First-principles data

[r2SCAN meta-GGA] TiNb2Si2 in P4/mbm: volume per atom = 15.5 Å^3/atom
[DFT-LDA] cubic CaMgNi4 in F-43m: volume per atom = 13.2 Å^3/atom
[GW (G0W0 from PBEsol)] monoclinic tin sesquioxide in C2/m, +2% isotropic strain within the (001) plane: theoretical minimum direct band gap = 3.041 eV
[rVV10] trigonal cadmium fluoride in P3m1: volume per atom = 14.0 Å^3/atom [experimental value: CdF2 (Fm-3m): volume 13.03 Å³/atom (diffraction)]